Simulation summary

C4H5NO4Te (No. 2)
functional: HSE06+D3(BJ)
remark: doubtful: it relaxed to a cell whose proportions differ from the given one's by over 8%
effective mass of electrons: 1.74 m0

Ge2 Si1 Sn1 Te8 (No. 81)
functional: DFT-LDA
formation energy per atom: 0.03 eV atom⁻¹

Se6 Sn1 Ta1 Zr1 (No. 8)
functional: r2SCAN+rVV10
average Se-site bond length (3 nearest neighbors): 2.676 Å

Se1 Zn1 (No. 186), -2.4% uniaxial strain along [11-20]
functional: r2SCAN meta-GGA
remark: without LO-TO splitting
top zone-centre optical mode: 249 1/cm
experiment: unstrained Se1 Zn1 (zinc blende, F-43m): highest zone-centre phonon = 205 cm⁻¹ (powder, 300 K, Raman scattering)

Mg2 O6 Sn3 Zn1 (No. 6)
functional: rev-vdW-DF2
V/N: 16.1 A^3/atom

O1 Sr1 (No. 221), at 20 GPa
functional: rigid-ion Morse (force field)
V/N: 12.8 A^3/atom
experiment: O1 Sr1 (Fm-3m) at ambient pressure: volume = 14.99 Å³/atom (diffraction)

Ba1 La1 Mn2 S5 (No. 123)
functional: DFT (PBEsol)
V/N: 21.4 A^3/atom

C3H12AlN (No. 160)
functional: rVV10
V/N: 9.2 A^3/atom

O3 W1 (No. 113), -0.8% uniaxial strain along [001]
functional: PET-OMat-S (machine-learned potential)
remark: doubtful
energy difference ΔE with respect to the unstrained lattice: 1.776 meV per atom
σ (uniaxial, tension positive): -4.795 GPa

I6 In2 Rb1 Y1 (No. 146)
functional: r2SCANh
calculated VBM–CBM gap: 3.37 eV

Ba3 Hf1 O9 Ti2 (No. 38), -2.25% biaxial strain in the (010) plane
functional: HSE06 hybrid DFT
calculated VBM–CBM gap: 3.97 eV

Sn1 Te5 Zn4 (No. 166)
functional: HSE06 hybrid DFT
DOS near EF (about ±0.2 eV): 0.098 states/eV per atom